GGA-PBEsol gives Hf2CoIrNi2Si6 (R3m) (2 + 2 superlattice) an atomic volume of 15 Å3/atom.
GGA-PBEsol predicts that Ca4AgAuO6 (C2/m) (1 + 1 superlattice) has a density of electronic states g(E) within roughly 0.4 eV on either side of the Fermi level of 0.133 states/eV per atom.
r²SCAN gives NiPtCu6 (I4mm) (1 + 1 superlattice) a computed electronic band gap of 0.0 eV.
LDA predicts that SrPtSnSiGe (P4mm) (1 + 1 superlattice) has a computed electronic band gap of 0.0 eV.
r²SCAN predicts that CsRb3Pt2Bi2Sb2 (Amm2) (1 + 1 superlattice) has an atomic volume of 38 Å3/atom.
r²SCAN predicts that Ag2O3 (Fdd2) has a computed electronic band gap of 0.7 eV.
EV93 predicts that Ag4SbBi (F-43m) has a density of electronic states g(E) within roughly 0.4 eV on either side of the Fermi level of 0.377 states/eV per atom.
GGA-PBEsol predicts that In3GaTeSeS2 (Pm) (3 + 3 superlattice) has a formation energy of -0.4 eV per atom.
GGA-PBEsol gives TaSi2 (I4/mmm) an atomic volume of 14 Å3/atom. In experiments on TaSi2 (P6422), the volume is 14.47 Å³/atom (diffraction).
MACE-MPA-0 (machine-learned potential) gives PdPt2NiGe2 (P3m1) a formation energy of -0.4 eV per atom.
PET-OMAD-S (machine-learned potential) gives D022 tantalum trialuminide an atomic volume of 16 Å3/atom. In experiments on TaAl3 (I4/mmm), the volume is 15.75 Å³/atom (293 K, diffraction).
HSE predicts that In2SeS (P4/mmm) (3 + 3 superlattice) has a computed electronic band gap of 0.0 eV.
PET-MAD-S 1.6 (machine-learned potential) predicts that TiNbMoRu4Ag (P4/mmm) (1 + 1 superlattice) has a stiffness matrix element C44 of 88.54 GPa, a maximum zone-centre vibrational frequency of the computational cell of 304.4 cm⁻¹, a polycrystalline Poisson's ratio ν (Hill average) of 0.308, a longitudinal sound velocity v_l (polycrystalline) of 5.562 km/s, a speed of sound (shear waves, polycrystal) of 2.930 km/s and a θ_D^el of 395.0 K.
optPBE-vdW gives SrAuAs (P63/mmc) a formation energy of -1.0 eV per atom.
MACE-MPA-0 (machine-learned potential) predicts that YSi3 (Cmcm) has a formation energy of -0.3 eV per atom.
r²SCAN gives BaNiSn (C2/m) a density of electronic states g(E) within roughly 0.4 eV on either side of the Fermi level of 0.570 states/eV per atom.
GGA-PBEsol gives Ni2Pd2Si (Cmmm) (3 + 3 superlattice) a reflectivity R(λ = 589 nm) of 57.64 %, a refractive index at 589 nm of 2.535, an optical constant k at λ = 589 nm of 3.383, a refractive index at 193 nm of 1.267 and an optical constant k at λ = 193 nm of 1.725.
GGA-PBEsol predicts that Cu2AgIn (Pmmn) has a computed electronic band gap of 0.0 eV.
HISS predicts that Mn2Cu5Ni5 (Pmc21) (2 + 2 superlattice) has a density of electronic states g(E) within roughly 0.4 eV on either side of the Fermi level of 0.227 states/eV per atom, a spin polarisation near the Fermi level of -2.37 % and a largest local magnetic moment (spin contribution) of 4.193 μB.
r²SCAN predicts that MnCoN2 (P-4m2) (2 + 2 superlattice) (remark: doubtful) has a formation energy of -0.1 eV per atom.
GGA-PBEsol predicts that chalcopyrite ZnSiAs2 (I-42d) has a hole eff. mass (directional harmonic avg.) of 0.151 m₀.
HSE gives Hf2Zr2C3S (Cmmm) (1 + 1 superlattice) a density of electronic states g(E) within roughly 0.4 eV on either side of the Fermi level of 0.204 states/eV per atom.
GGA-PBEsol predicts that MoWN2 (P-6m2) (4 + 4 superlattice) has an atomic volume of 10 Å3/atom.
r²SCAN gives Co2Cu3Pd3 (Pmmn) (2 + 2 superlattice) a magnetic moment of 0.6 μB per atom.
r²SCAN gives Ta5VPdAu (Pm) (2 + 2 superlattice) an atomic volume of 17 Å3/atom.
r²SCAN gives Rh2PtAl4 (R-3m) an atomic volume of 15 Å3/atom.
rMS-RPBEl predicts that TaVSi4 (P4/mmm) (1 + 1 superlattice) has a density of electronic states g(E) within roughly 0.4 eV on either side of the Fermi level of 0.344 states/eV per atom.
r²SCAN predicts that LaYOs4 (Pmma) (2 + 2 superlattice) has a density of electronic states g(E) within roughly 0.4 eV on either side of the Fermi level of 0.973 states/eV per atom, a Voigt–Reuss–Hill shear modulus of 21.26 GPa, an E_Hill of 61.57 GPa, a polycrystalline Poisson's ratio ν (Hill average) of 0.448, a longitudinal sound velocity v_l (polycrystalline) of 3.913 km/s and a speed of sound (shear waves, polycrystal) of 1.203 km/s.
MS2 gives ZnCd5S2Te4 (P3m1) (remark: doubtful: it includes the strain energy of another functional's geometry) a formation energy of -0.5 eV per atom.
MS0 gives TiCrAu10 (Pmmm) (1 + 1 superlattice) a density of electronic states g(E) within roughly 0.4 eV on either side of the Fermi level of 0.476 states/eV per atom, a spin polarisation near the Fermi level of 16.87 % and a largest local magnetic moment (spin contribution) of 3.773 μB.
GGA-PBEsol predicts that AuAlSn (P42/mmc) (1 + 1 superlattice) has a density ρ of 8.837 g/cc, a mean nearest-neighbor separation of 2.756 Å, a unit cell dimension a of 4.436 Å, a lattice constant c of 6.543 Å, a mean Al–neighbor distance (4 nearest neighbors) of 2.756 Å and a mean Sn–neighbor distance (4 nearest neighbors) of 2.756 Å.
r²SCAN predicts that AgAuAl2 (Pm) (1 + 1 superlattice) has a density ρ of 8.748 g/cc, a mean nearest-neighbor separation of 2.631 Å, a unit cell dimension a of 6.481 Å, a lattice parameter b of 3.203 Å, a lattice constant c of 6.575 Å and a β (conventional cell) of 93.57 deg.